First-principles data

1. Li3TaSe4 in P-43m: rSCAN average volume per atom 31.1 A^3/atom
2. ordered Mo₁.₅W₀.₅N in Pmm2, orthorhombic: r2SCAN+SOC average volume per atom 12.0 A^3/atom
3. LaInZnSn in Pmmm: LDA average volume per atom 23.8 A^3/atom
4. La4Pt3O8 in I4/mmm: GGA-PBEsol average volume per atom 14.5 A^3/atom
5. AuCaSb in F4̄3m, cubic: r²SCAN average volume per atom 25.8 A^3/atom [measured: AuCaSb (P63/mmc): volume = 23.85 Å³/atom (diffraction)]
6. BaCuAgVS₄ in C2, monoclinic: HSE average volume per atom 23.4 A^3/atom
7. SrCaSnO4 in Pmc21: PBEsol+D3(BJ) average volume per atom 13.5 A^3/atom
8. ordered Hg₀.₅Zn₀.₅SiBi₂ in I4̄, tetragonal: SevenNet-l3i5 (machine-learned potential) average volume per atom 34.0 A^3/atom
9. Ta₂NbRu in P4/mmm, tetragonal: r2SCAN+SOC average volume per atom 16.6 A^3/atom
10. BaPtTeO₆ in P312, trigonal: r2SCAN+D3(BJ) average volume per atom 15.3 A^3/atom
11. InBPSb in R3m, rhombohedral, -1.5% uniaxial deformation along [0001]: MACE-MPA-0+D3(BJ) (machine-learned potential) average volume per atom 21.4 A^3/atom
12. ordered Al₀.₂₅In₀.₇₅P₀.₇₅Sb₀.₂₅ in Pm, monoclinic: r2SCAN+SOC average volume per atom 26.4 A^3/atom
13. HfTi₂Ag₃ in P4/mmm, tetragonal: GGA-PBEsol average volume per atom 17.1 A^3/atom
14. Cs₆AgAuO₂ in P6̄m2, hexagonal: AM05 average volume per atom 38.7 A^3/atom
15. InGa3P2Sb2 in R3m: SOGGA average volume per atom 25.2 A^3/atom
16. Mg4RhNi in I422: PET-OMat-S (machine-learned potential) average volume per atom 18.0 A^3/atom